compound  symmetry  system  lab value  functional  V/N [Å³/atom]
orthorhombic Ru₃Ni  Immm, no. 71  at 4.5 GPa  -  vdW-DF-cx  13
rhombohedral Bi2Se3  R-3m  -  volume = 28.38 Å³/atom (diffraction)  PET-OMAD-S+D3(BJ) (machine-learned potential)  27
zinc-blende ZnTe  -  -1.5% biaxial strain in the (001) plane  unstrained ZnTe (F-43m): volume = 28.22 Å³/atom (diffraction)  LAK  30
monoclinic LiNbO₃ (lithium metaniobate)  C2/m, no. 12  +1.6% uniaxial strain along [100]  unstrained LiNbO3 (R3c): volume = 10.63 Å³/atom (293 K, diffraction)  DFT-PBEsol  12
hexagonal ZrFe₆Ge₆  P6/mmm, no. 191  -  volume = 13.59 Å³/atom (diffraction)  MACE-MPA-0 (machine-learned potential)  14
orthorhombic HfTa₂NbC₄  Pmm2, no. 25  -  -  DFT-PBEsol  11
cubic Sr₂PbSnO₆  Fm-3m, no. 225  -  -  DFT-r2SCAN  14
hexagonal WMo₃Se₈  P-6m2, no. 187  -  -  rev-vdW-DF2  21
CdSnS3  R-3  -  -  DFT (LDA)  21
tetragonal GeSi₅N₈  I-4, no. 82  +2.25% biaxial strain in the (100) plane  -  PET-MAD-S 1.6 (machine-learned potential)  10
rhombohedral MgCdSiGeO₆  R3, no. 146  -  -  DFT-PBEsol  9
rhombohedral H₂HfTeO₆  R-3, no. 148  -  -  DFT-r2SCAN  9